First-principles data

| Formula | Space group | Case | lab value | Theory | Remark | top zone-centre optical mode [cm⁻¹] |
|---|---|---|---|---|---|---|
| InGeGaTe3 | I4mm | -1% biaxial strain in the (100) plane | - | PBEsol | without LO-TO splitting | 133 |
| CaLaPdCu | F-43m | - | - | PET-OMAD-S (machine-learned potential) | without LO-TO splitting | 176 |
| Hf2WAl3 | R-3m | +3% uniaxial strain along [0001] | - | HISS | without LO-TO splitting | 503 |
| Cu2HgPbS2Se2 | Fmm2, orthorhombic | - | - | PBEsol | without LO-TO splitting | 286 |
| mercury zinc telluride HgZnTe2 | I-42d, tetragonal | under an applied pressure of 4.5 GPa | - | PET-OMAD-S (machine-learned potential) | without LO-TO splitting | 218 |
| intermetallic TaMoAu2 | Pmmm, orthorhombic | - | - | MACE-MPA-0 (machine-learned potential) | without LO-TO splitting | 166 |
| nickel tin nitride Ni3SnN | Pm-3m, cubic | -3% (111) biaxial strain | - | MACE-MPA-0 (machine-learned potential) | without LO-TO splitting | 444 |
| SnSb2Te4 | R-3m, rhombohedral | +1.2% (0001) biaxial strain | unstrained SnSb2Te4 (R-3m): highest zone-centre phonon = 160.9 cm⁻¹ (Raman scattering) | r2SCAN+rVV10 | without LO-TO splitting | 164 |
| Ga2S2Te | I4_1md, tetragonal | ε_[100] = -1.5%, uniaxial | - | r²SCAN | without LO-TO splitting | 386 |
| Tl2HgSiSe4 | I-42m, tetragonal | ε_biax = +3% in the (100) plane, all other strains zero | - | PBEsol | without LO-TO splitting | 383 |
| MoSi2-type Au2Al | - | -1% (001) biaxial strain | - | LDA | without LO-TO splitting | 230 |
| VS2 | P63/mmc | on the lattice of NbS2 | unstrained VS2 (P-3m1): highest zone-centre phonon = 390 cm⁻¹ (powder, 5 K, far-infrared absorption in a CsI pellet) | HSE06+D3(BJ) | without LO-TO splitting | 441 |
| CuAgHgSiSeTe3 | P1, triclinic | - | - | PET-OMAD-S (machine-learned potential) | without LO-TO splitting | 365 |
| CaB2C2 | Pnnm | - | - | PBEsol | without LO-TO splitting | 1103 |
| ZrTeS4 | P2/m, monoclinic | shear strain of +1.8% between the [100] and [010] directions | - | rVV10 | without LO-TO splitting | 302 |
| intermetallic IrCuGaAl | Cmme, orthorhombic | - | - | PET-OMat-S (machine-learned potential) | without LO-TO splitting | 300 |
| strontium sulfide SrS3 | Aea2, orthorhombic | - | - | r2SCAN+D3(BJ) | without LO-TO splitting | 484 |
| K3TaS4 | I-43m | - | - | PBEsol | without LO-TO splitting | 418 |
| beryllium silver titanium sulfide BeAg2TiS4 | I-42m, tetragonal | uniaxially strained by -3% along [100], zero transverse strain | - | r²SCAN | without LO-TO splitting | 500 |
| barium strontium silver phosphide BaSrAg2P2 | P-3m1, trigonal | -2.4% (0001) biaxial strain | - | PBEsol | without LO-TO splitting | 273 |
| Zr3CuAu2Ga3Sn3 | P-1, triclinic | -3% (010) biaxial strain | - | r²SCAN | without LO-TO splitting | 240 |
| intermetallic CaIrSn | P4/nmm, tetragonal | - | - | r²SCAN | without LO-TO splitting | 208 |
| Zn3TeN4 | I-42m, tetragonal | - | - | r²SCAN | without LO-TO splitting | 680 |
| intermetallic Ca2RhPt3 | R-3m, rhombohedral | - | - | r²SCAN | without LO-TO splitting | 238 |
| niobium arsenide NbAs | I4_1md, tetragonal | - | highest zone-centre phonon = 268 cm⁻¹ (at room temperature, by Raman spectroscopy, on a single crystal) | rev-vdW-DF2 | without LO-TO splitting | 263 |
| Zn2Hg2SeS3 | P1 | on the lattice of Zn2Cd2SeS3 | - | SevenNet-0 (machine-learned potential) | without LO-TO splitting | 302 |
| tantalum phosphide TaP | I4_1md, tetragonal | ε_biax = +1.6% in the (001) plane, all other strains zero | unstrained TaP (I41md): highest zone-centre phonon = 411 cm⁻¹ (single crystal, Raman at room temperature) | MACE-MPA-0 (machine-learned potential) | without LO-TO splitting | 320 |
| rubidium silver telluride RbAg3Te2 | P-3m1, trigonal | - | - | MACE-MPA-0 (machine-learned potential) | doubtful: it relaxed to a cell whose proportions differ from the given one's by over 8%; without LO-TO splitting | 223 |
| Heusler TiCu2In | Fm-3m, cubic | - | - | PBEsol | without LO-TO splitting | 218 |
| intermetallic IrPdCuGa | F-43m, cubic | +2% (001) biaxial strain | - | HSE06 | without LO-TO splitting | 209 |
| B8 MgTe | - | +3% (11-20) biaxial strain | - | r²SCAN | without LO-TO splitting | 293 |
| intermetallic Ni5Ag | P4/mmm, tetragonal | cell parameters taken from Pd5Ag | - | r²SCAN | doubtful: a control may not isolate what it is meant to, or may not be quite as described; without LO-TO splitting | 203 |